Calculated properties

wurtzite boron arsenide by PET-MAD-S 1.6 (machine-learned potential) => mean atomic volume 13.7 Å³ per atom [experiment: BAs (F-43m): volume = 13.63 Å³/atom (diffraction)]
calcium gadolinium oxide CaGd2O4 (space group Fd-3m) by PBE+U => mean atomic volume 16.8 Å³ per atom
Fe3Pt6Ni2Ag (space group C2/m), +1.2% biaxial strain in the (010) plane by GGA-PBE => mean atomic volume 14.5 Å³ per atom
gallium aluminum arsenide Ga4Al3As7 (space group R3m), ordering with R3m symmetry, 29% of pairs unlike by GFN1-xTB (tight binding) => mean atomic volume 23.0 Å³ per atom
neodymium iron sulfide NdFeS3 (space group Pm-3m) by PET-OMat-S (machine-learned potential) => mean atomic volume 18.8 Å³ per atom
manganese iron phosphide MnFeP (space group P4/nmm) by GGA-PBEsol => mean atomic volume 11.2 Å³ per atom
aluminum indium nitride AlIn3N4 (space group Cm) by GGA-PBE => mean atomic volume 14.8 Å³ per atom
CeAuSn (space group P63mc), +2% uniaxial strain along [0001] by PET-OMat-S (machine-learned potential) => mean atomic volume 25.8 Å³ per atom [experiment: unstrained CeAuSn (P63mc): volume = 24.89 Å³/atom (diffraction)]
Ni3Sn2Sb2 (space group Cm) by MACE-MPA-0 (machine-learned potential) => mean atomic volume 18.6 Å³ per atom
zinc cadmium tin oxide ZnCdSn2O6 (space group R3) by GGA-PBEsol => mean atomic volume 12.2 Å³ per atom
rock-salt magnesium selenide (space group Fm-3m) by GGA-PBE => mean atomic volume 20.9 Å³ per atom
Cd2Zn3S4Se (space group R3m), -1.2% biaxial strain in the (0001) plane by GGA-PBE => mean atomic volume 22.8 Å³ per atom